C2CoLu in Amm2, sheared by +2.25% between the [001] and [010] axes | r²SCAN+SOC | average DOS within approximately ±0.2 eV of the Fermi level: 0.360 states/eV per atom | energy difference ΔE with respect to the unstrained lattice: 2.672 meV atom⁻¹ | shear stress: 3.393 GPa
zinc-blende ZnS in F-43m | DFT-PBEsol | static dielectric constant: 9.0 [measured: static permittivity 8.9 (300 K, oscillator fit to infrared reflectivity)]
Y6WO12 in R-3, -1.5% biaxial strain in the (11-20) plane | PET-MAD-S 1.6 (machine-learned potential) | V/N: 13.3 Å^3/atom [measured: unstrained Y6WO12 (R-3): volume 13.48 Å³/atom (diffraction)]
Hg3Se2Te in P3m1 | optPBE-vdW | elastic stiffness c44: 9.29 GPa | Poisson's ratio (Voigt–Reuss–Hill average): 0.371 | polycrystalline longitudinal sound velocity: 2.660 km/s | polycrystalline shear wave velocity: 1.204 km/s | Debye characteristic temperature from elastic data: 125.6 K
Ag3Ga in Pm-3m, -1.6% biaxial strain in the (111) plane | PET-OMat-S (machine-learned potential) | V/N: 17.3 Å^3/atom
Al2BaPtSi in I4mm | DFT-PBEsol | V/N: 20.5 Å^3/atom
MgZnO2 in P3m1 | RPA@r²SCAN | structural energy difference relative to the P4/mmm form: 3.88 meV atom⁻¹
AgScSe2 in P-421m | r²SCAN+D3(BJ)-ATM | calculated band gap E_g: 0.78 eV
HfIr2Si2 in I4/mmm | DFT-HSE06 | average DOS within approximately ±0.2 eV of the Fermi level: 0.266 states/eV per atom | VRH shear modulus G: 118.0 GPa | E_Hill: 304.0 GPa | elastic stiffness c11: 391.2 GPa | elastic stiffness c12: 171.8 GPa | elastic stiffness c13: 148.8 GPa
La2PdIrMg4 in Amm2 | r²SCAN+SOC | calculated band gap E_g: 0.00 eV
NaAgF6 in R-3m, at 1.5 GPa | DFT-HSE06 | V/N: 13.2 Å^3/atom
NaAu2AlF6 in R-3 | DFT-PBEsol | CBM effective mass: 0.62 m₀
Al2AsGa3Sb4 in Imm2, [010] axis strained uniaxially by -0.75% | DFT-HSE06 | V/N: 27.7 Å^3/atom
Cd2GaIn3O8 in R-3m | DFT-r2SCAN | calculated band gap E_g: 1.61 eV
scandium niobate (ScNbO4) in C2/c | vdW-DF-cx (remark: doubtful: it includes the strain energy of another functional's geometry) | ΔH_f: -3.29 eV per atom
Hf2Sc9Zr in Immm | DFT-r2SCAN | unit-cell parameter a: 4.598 Å | unit-cell edge length b: 9.041 Å | lattice constant c: 13.81 Å | density ρ: 4.932 g/cm^3 | mean nearest-neighbour distance: 3.217 Å | shortest Hf–neighbor distance in the first coordination shell: 3.221 Å
AlAsGa2N2 in P3m1 | DFT-r2SCAN | ΔH_f: -0.45 eV per atom
Ga7P3As4 in R3m | PET-OMAD-S (machine-learned potential) | V/N: 21.6 Å^3/atom
In4P3Sb in Pmm2 | PET-MAD-S 1.6 (machine-learned potential) | lowest Γ-point phonon frequency excluding acoustic modes (imaginary reported as negative): 48.82 cm^-1
Ba3Ca3SSe5 in Cm | DFT-r2SCAN (remark: doubtful) | CBM effective mass: 0.42 m₀
La3Hf2ScGa6 in Cmmm | DFT-r2SCAN | ΔH_f: -0.53 eV per atom
Ba2O6RuZn in Fm-3m | DFT-PBEsol (remark: not the ground state) | V/N: 12.9 Å^3/atom
magnesium nitride (Mg3N2) in R-3c, pressure: 8 GPa | DFT-r2SCAN | ΔV/V_0: -5.593 %
Sb4Se3 in Pnma, pressure: 2 GPa | r²SCAN+D3(BJ) | calculated minimum vertical band gap: 0.954 eV
Ag3CaSi2 in Cmmm | DFT-r2SCAN | ΔH_f: -0.07 eV per atom
As2CsKMg2 in P4mm | DFT-PBEsol | V/N: 28.7 Å^3/atom
LuTaSe4 in P2/c, -2% uniaxial strain along [010] | DFT-HSE06 | calculated minimum vertical band gap: 1.256 eV | energy difference ΔE with respect to the unstrained lattice: 1.954 meV atom⁻¹ | uniaxial stress σ (positive in tension): -1.297 GPa
N3TaW2 in Cm | AM05 | average DOS within approximately ±0.2 eV of the Fermi level: 0.428 states/eV per atom
AuCdNNi2 in P4/mmm | PET-OMat-S (machine-learned potential) | ΔH_f: 0.17 eV per atom
I4KNaTl2 in P2/m | DFT-PBEsol | V/N: 39.6 Å^3/atom
CuNi4Sc in F-43m, pressure: 6 GPa | r²SCAN+rVV10 | V/N: 11.7 Å^3/atom
S2Se4Ti3 in P3m1, +1% (0001) biaxial strain | r²SCAN+D3(BJ) | lowest Γ-point phonon frequency excluding acoustic modes (imaginary reported as negative): 26.28 cm^-1